Computed values

Formula	Space group	measured	Theory	Volume per atom [Å3/atom]
tetragonal SrPbSe2	P4/mmm	-	r2SCAN+rVV10	29.7
monoclinic RbAg3Sb2	C2/m	-	r2SCAN	26.8
cubic Sc4Sb3	I-43d	-	r2SCAN+rVV10	23.4
rhombohedral MgAl2S4	R-3m	MgAl2S4 (Pnma): volume = 19.10 Å³/atom (diffraction)	HSE06+D3	19.7